ScTaMnCo3 (R3m) / r2SCAN / volume: 13.5 Å³/atom
BiRaCsTeO6 (P42/mmc) / r2SCAN / volume: 16.1 Å³/atom
Co17Ca2 (R-3m) / r2SCAN / volume: 12.7 Å³/atom
Ga3In2Bi3O12 (Ia-3d) / r2SCAN / volume: 13.2 Å³/atom
Nb3S4 (P-1) / r2SCAN+rVV10 / volume: 17.8 Å³/atom
Ti2Pb2K2O7 (P-3) / r2SCAN / volume: 18.8 Å³/atom
Hf2ScNa2As3S2 (I4/mmm) / r2SCAN+rVV10 / volume: 20.5 Å³/atom
Si3N4 (R-3) / r2SCAN / volume: 10.3 Å³/atom [experimental value: Si3N4 (P63/m): volume = 10.39 Å³/atom (150 K, diffraction)]
TaZrC2 (P63/mmc) / r2SCAN / volume: 12.0 Å³/atom
IrTm (Pm-3m) / r2SCAN / volume: 18.9 Å³/atom [experimental value: volume = 18.85 Å³/atom (diffraction)]
AlRuReSi2 (I4mm) / PBEsol / volume: 13.1 Å³/atom
MoSiSb (P4/nmm) / r2SCAN / volume: 17.5 Å³/atom
Cu2SrGeSe4 (Ama2) / r2SCAN / volume: 23.9 Å³/atom
GaZn7Cu16BiGe7S32 (P1) / r2SCANh / volume: 18.9 Å³/atom
Al7Ir4Ru8Cs2Ge3Si2 (I4/mmm) / r2SCAN+rVV10 / volume: 17.7 Å³/atom
AlLi8 (I4/mmm) / r2SCAN / volume: 19.0 Å³/atom